Computed values

Q: What does hybrid DFT (HSE06) give for Al3In3Sb2As4 (space group No. 156) (at 4 GPa)?
A: The volume is 26.2 Å3/atom.

Task: estimate the PET-OMat-S (machine-learned potential) result for Ba2OTe (space group No. 129).
Answer: volume 33.3 Å3/atom
In the lab, Ba2OTe (P4/nmm) shows a volume of 31.49 Å³/atom (200 K, diffraction).

Q: What does GFN1-xTB (tight binding) give for ordered Sn0.2Si0.8 (space group No. 12)?
A: The volume is 23.6 Å3/atom.

Q: What does DFT (PBEsol) give for CdZn4SeTe4 (space group R3m) (-2.4% biaxial strain in the (10-10) plane)?
A: The volume is 27.2 Å3/atom.

Q: What does PET-OMat-S (machine-learned potential) give for GaIn3As2Sb2 (space group No. 12)?
A: The volume is 25.1 Å3/atom.

Task: estimate the TM result for NiB (nickel boride) (space group No. 141).
Answer: volume 7.9 Å3/atom
In experiments on NiB (Cmcm), the volume is 8.02 Å³/atom (diffraction).

Task: estimate the DFT (LDA) result for Mo6SnGe (space group Pm-3).
Answer: volume 15.2 Å3/atom

Task: estimate the DFT (PBEsol) result for Ta3MoCo2 intermetallic (space group No. 42).
Answer: volume 14.7 Å3/atom

Task: estimate the DFT (LDA) result for CaZn2 (space group Fd-3m).
Answer: volume 18.2 Å3/atom

Q: What does DFT (LDA) give for Bi2SnO5 (bismuth tin oxide) (space group No. 36)?
A: The volume is 15.2 Å3/atom.

Task: estimate the HSE12 result for Mo2Ti3Si2C7 (space group No. 160) (-1.5% biaxial strain in the (0001) plane).
Answer: volume 11.8 Å3/atom

Q: What does DFT (r2SCAN) give for Ni3In2Ge (nickel indium germanide) (space group No. 191)?
A: The volume is 16.0 Å3/atom.

Q: What does HSEsol+SOC give for MgHgBeS3 (magnesium mercury beryllium sulfide) (space group No. 44) (-3% biaxial strain in the (001) plane)?
A: The volume is 19.5 Å3/atom.

Task: estimate the mBEEF result for Rb2AgAuTe2 (rubidium silver gold telluride) (space group No. 187).
Answer: volume 34.7 Å3/atom

Task: estimate the hybrid DFT (HSE06) result for MnGe4 (manganese germanide) (space group No. 229).
Answer: volume 19.3 Å3/atom

Q: What does DFT (PBEsol) give for Zn5TeSe4 (space group Immm)?
A: The volume is 19.2 Å3/atom.

Q: What does BLYP+D3(BJ) give for tetradymite-type Bi2Se2Te?
A: The volume is 30.4 Å3/atom.
Experimentally, it has a volume of 29.43 Å³/atom (diffraction).

Task: estimate the DFT (PBEsol) result for Mg2HgO3 (magnesium mercury oxide) (space group No. 15).
Answer: volume 11.2 Å3/atom

Q: What does DFT (LDA) give for Cd2GeSiBi4 (space group I-4) (at 3 GPa)?
A: The volume is 30.6 Å3/atom.

Task: estimate the DFT (r2SCAN) result for CsPdH3 (space group P63/mmc).
Answer: volume 18.1 Å3/atom

Task: estimate the AM05 result for HfTaB4 (hafnium tantalum boride) (space group No. 191).
Answer: volume 9.3 Å3/atom

Q: What does r2SCAN+D3(BJ) give for Ba2SH2 (space group No. 164) (at 4.5 GPa)?
A: The volume is 23.1 Å3/atom.

Q: What does SG4 give for Hf4CN2 (space group No. 139)?
A: The volume is 13.2 Å3/atom.

Q: What does HISS+SOC give for Sc3Co6CdIn2 intermetallic (space group No. 12)?
A: The volume is 14.9 Å3/atom.